Computed values

| Formula | Space group | Case | Theory | Remark | Result |
|---|---|---|---|---|---|
| Mg₂GaSbO₆ | R3 | - | a hybrid's calculation of manganese's light (HSE06 ΔSCF on r²SCAN+U's structure, scaled to measurement) | - | energy of Mn²⁺'s emission 1.887 eV |
| CoGaGe₂ | Cmcm | - | r2SCAN meta-GGA | - | net magnetic moment 0.0 μB/atom |
| Dy2Fe12Al5 | R3m | - | r2SCAN meta-GGA | - | bulk modulus 109 GPa |
| Ca₂LaHg₃ | Cmmm | (010) surface | r2SCAN meta-GGA | on (010), N next to Ca, H to Ca and Hg | barrier to splitting adsorbed NH3 in r2SCAN 1.10 eV; barrier to splitting gaseous NH3 in r2SCAN 0.31 eV; transition-state energy for splitting NH3 in r2SCAN 0.314 eV |
| Ti₃B₄ | Immm | dilute-limit P incorporation | r2SCAN meta-GGA | - | heat of solution of P -1.77 eV; heat of solution of P at saturation 1.32 eV; change of volume by one atom of P 5.7 Å³ |
| TlB₁₅As₈P₈ | C2 | - | r²SCANh | - | net magnetic moment 0.0 μB/atom |
| BaPd₂Sn | Pnma | - | r2SCAN meta-GGA | - | density 7.99 g/cm³; energy above competing phases 26 meV/atom; cohesive energy 4.09 eV/atom; states at Fermi level 0.47 per eV per atom |
| NaNb₂O₄ | Pbcm | (010) surface, slab: large | RPBE | - | adsorption energy of H2O by RPBE -0.74 eV |
| La₃InO₆ | Cmc2₁ | (221) surface | r2SCAN meta-GGA | - | surface energy 0.9 J/m2 |
| sulvanite Cu₃VS₄ | - | - | r2SCAN meta-GGA | - | electronic permittivity by r2SCAN 6.84 |
| YPdSn₂ | Cmcm | (041) surface | r2SCAN meta-GGA | - | work function 3.5 eV |
| TlSe-type TlInTe₂ | - | (110) surface | r²SCAN+rVV10 | - | surface energy 0.3 J/m2 |